Calculated properties

compound  space group  system  method  remark  result  experiment
MoCu5  R-3c  neutral vacancy on the Cu sublattice (next to 10 Cu and 2 Mo), Cu-rich limit, 36-atom supercell  PBEsol  -  E_f 1.15 eV  -
Rb2Li2STe  P4mm  -  r2SCAN  -  polycrystalline shear modulus in the Voigt-Reuss-Hill approximation 12.95 GPa; VRH Young's modulus 32.67 GPa; stiffness matrix element C11 43.46 GPa; stiffness matrix element C12 10.37 GPa; stiffness matrix element C13 15.24 GPa; stiffness matrix element C33 36.59 GPa  -
LaRhGa  P-62m  (10-10) surface, 6.1 Å film  HSE06  -  electronic density of states near the Fermi level (within about 0.2 eV) 0.522 states/eV per atom  -
Hf2NbGa  -  (110)-oriented slab, roughly 7 Å in thickness, outermost Ga sites occupied by Zn  PBEsol  -  E_vac − E_F 4.36 eV  -
4H(a)-TaSe2  -  Ga substituting for Ta (site 1 of 3), 25% Ga-doped  r2SCAN+D3(BJ)  -  unit-cell parameter a 3.454 Å; lattice constant c 25.77 Å; ⟨d⟩ from the doped site to its 6 NNs 2.549 Å; ΔV_atom/V_atom 0.588 %  -
WIr2Al(110)  P4/mmm  thickness t = 6.0 Å  PBEsol  -  surface formation energy 3.15 J m-2  -
Pt4Ag(10-11)  R-3m  thickness t = 9.5 Å  r2SCAN  -  electronic density of states near the Fermi level (within about 0.2 eV) 1.263 states/eV per atom  -
Tl5BiSe4(100)  C2/m  thickness t = 8.4 Å  r2SCAN  -  electron affinity χ 3.61 eV  -
Hf6ZrCN6  R3m  neutral vacancy on the N sublattice (site 6 of 6), 42-site supercell, all Δμ = 0 relative to the elemental phases  rev-vdW-DF2  doubtful: it includes the strain energy of another functional's geometry  E_f 3.88 eV  -
Hf4MnRh3  P4/mmm  (110) surface, 9.1 Å film  PBEsol  -  mean nearest-neighbor separation 2.639 Å; slab thickness between the outermost nuclei 7.003 Å; shortest nearest-neighbor distance 2.497 Å  -
BaCaGeS4  P2_1/m  Cl substituting for S (site 1 of 3), 1-in-16 replacement  LAK  -  total spin moment m_s of the cell 1 Bohr magnetons; largest on-site spin moment 0.305 Bohr magnetons  -
Ti2ZnAl3  P63/mmc  (10-10) surface, 4.4 Å film  r2SCAN+rVV10  -  surface formation energy 1.90 J m-2  -
La5P4S  I4/mmm  -  PBEsol  -  lowest ω_opt(Γ) (< 0 if imaginary) 49.29 1/cm  -
BaTiO3  C2/m  -  optPBE-vdW  doubtful: it includes the strain energy of another functional's geometry  formation energy from the elements -3.28 eV per atom  BaTiO3 (P4mm): formation enthalpy -1660 kJ/mol, or -3.441 eV/atom (298 K, Barin's thermochemical tables)
hcp Fe  -  substitutional Nb, 1-in-36 replacement  r2SCAN  -  unit-cell parameter a 2.539 Å; lattice constant c 4.411 Å; ⟨d⟩ from the doped site to its 12 NNs 2.659 Å; ΔV_atom/V_atom 24.85 %  -
NbCo5  Cmmm  (100) surface, 3.6 Å film  MACE-MPA-0 (machine-learned potential)  -  surface formation energy 2.41 J m-2  -
AlTiTaO6  P4_2nm  -  SevenNet-0 (machine-learned potential)  -  average volume per atom 10.6 Å^3/atom  -
CuPS3  P4_2/mnm  Pt substituting for Cu, 25% Pt-doped  HSE06  doubtful: the run may have ended in a false, metastable or unconverged electronic or spin state  calculated largest gap near E_F 1.074 eV; calculated energy of the lowest unoccupied state relative to the highest occupied state 0.000 eV  undoped CuPS3 (P42/mnm): band gap 2.2 eV (298 K, UV-vis diffuse reflectance)
andalusite (Al2SiO5)  -  H substituting for O (site 4 of 4), 1-in-20 replacement  PBEsol  -  total spin moment m_s of the cell 1 Bohr magnetons; largest on-site spin moment 0.154 Bohr magnetons  -
WSeTe  Pmmn  neutral vacancy on the Se sublattice, 24 atoms per supercell  HISS  -  calculated largest gap near E_F 0.815 eV; calculated energy of the lowest unoccupied state relative to the highest occupied state 0.815 eV  -
CrIr(100)  Pmma  thickness t = 12.5 Å  PBEsol  -  mean nearest-neighbor separation 2.454 Å; slab thickness between the outermost nuclei 10.36 Å; shortest nearest-neighbor distance 2.389 Å  -
RbTlS5  Cm  Cl substituting for S (site 3 of 3), 1 in 20  LDA  doubtful: it includes the strain energy of another functional's geometry  substitutional energy 0.28 eV  -
MgY2AlN  P4/mmm  -  v2-sregTM  -  electronic density of states near the Fermi level (within about 0.4 eV) 0.221 states/eV per atom  -
Au7Ag2In2  C2/m  neutral vacancy on the Au sublattice (11-fold site), 33-site supercell, all Δμ = 0 relative to the elemental phases  PET-OMat-S (machine-learned potential)  -  E_f 0.52 eV  -